| formula | symmetry | system | functional | remark | result | expt. |
|---|---|---|---|---|---|---|
| In1 Li2 Sb1 | P4/mmm | +1.6% isotropic strain within the (001) plane | SCAN | - | calculated band gap 0.0 eV | - |
| SnGe4C | P3m1 | - | DFT-PBE | - | density of states within about 0.2 eV of the Fermi level 0.159 states/eV per atom; shear modulus (Hill average) 32.40 GPa; Young's modulus (Hill average) 81.64 GPa; elastic constant C11 92.21 GPa; elastic constant C12 37.12 GPa; elastic constant C13 30.16 GPa | - |
| diamond-cubic germanium | - | - | DFT-PBEsol | without LO-TO splitting | top optical phonon 286 cm⁻¹ | highest zone-centre phonon = 300.7 cm⁻¹ (diamond, single crystal, 298 K, Raman scattering) |
| Ca1 O6 Sn2 Sr1 | Amm2 | - | MACE-MPA-0+D3(BJ) (machine-learned potential) | - | volume 14 Å³ per atom | - |
| Ge3N4 | I-43d | - | SevenNet-l3i5 (machine-learned potential) | - | shear modulus (Hill average) 98.91 GPa; Young's modulus (Hill average) 251.2 GPa; energy relative to the P63/m structure 58.48 meV/atom | Ge3N4 (γ, spinel, Fd-3m): shear modulus = 141 GPa (nanoindentation) |
| Mo1 Nb1 Se2 Te2 | P$\bar{6}$m2 | -1% isotropic strain within the (0001) plane | rev-vdW-DF2 | - | density of states within about 0.2 eV of the Fermi level 0.624 states/eV per atom; energy relative to the unstrained cell 2.708 meV/atom; mean in-plane stress, positive in tension -1.568 GPa | - |
| Al2SeS | - | sheet | PBE+D3(BJ) | - | ionization potential 6.0 eV | - |
| ZrTi3Si3Ge | Pm | -1.5% biaxial strain in the (001) plane | DFT-PBEsol | - | density of states within about 0.2 eV of the Fermi level 0.366 states/eV per atom; energy relative to the unstrained cell 5.820 meV/atom; mean in-plane stress, positive in tension -4.117 GPa | - |
| B4 Lu4 Ni13 | Cmmm | - | DFT-PBE | - | energy of formation -0.4 eV per atom | - |
| Pb4 Se5 Sn1 | I4/mmm | +2.25% shear, axes [100] and [001] | DFT-PBEsol | - | energy relative to the unstrained cell 0.743 meV/atom; shear stress 0.380 GPa | - |
| Mo1 S6 Sn1 Ti1 | Cm | - | rev-vdW-DF2 | - | lattice constant a 12.96 Å; lattice constant b 3.412 Å; lattice constant c 8.304 Å; density 4.249 g/cm³; mean distance to the nearest neighbour 2.443 Å; β of the conventional cell 104.4 ° | - |
| PbBr2 | Cmce | +1% biaxial strain in the (001) plane | r²SCAN+rVV10 | - | calculated band gap 2.8 eV | unstrained PbBr2 (Pnma): optical gap = 3.93 eV (8 K, two-photon excitation spectroscopy) |
| hcp Co | P63/mmc | -0.8% biaxial strain in the (0001) plane | DFT-r2SCAN | - | volume 11 Å³ per atom | unstrained Co (P63/mmc): volume = 11.07 Å³/atom (diffraction) |
| PdTe2 | P-3m1 | -1% biaxial strain in the (0001) plane | WC | - | density of states within about 0.2 eV of the Fermi level 0.480 states/eV per atom | - |
| CoAg3 | Pmm2 | -3% uniaxial strain along [100] | EAM (force field) | - | energy relative to the unstrained cell 6.611 meV/atom; uniaxial stress, positive in tension -4.715 GPa | - |
| Hf1 S2 Se2 Ti1 | - | 2D sheet, in-plane strain: +0.5%, biaxial | DFT-PBEsol | - | mean distance to the nearest neighbour 2.491 Å; height between the outermost atoms 3.235 Å; shortest distance from Se to its first shell of neighbours 2.563 Å; longest distance from Se to its first shell of neighbours 2.634 Å | - |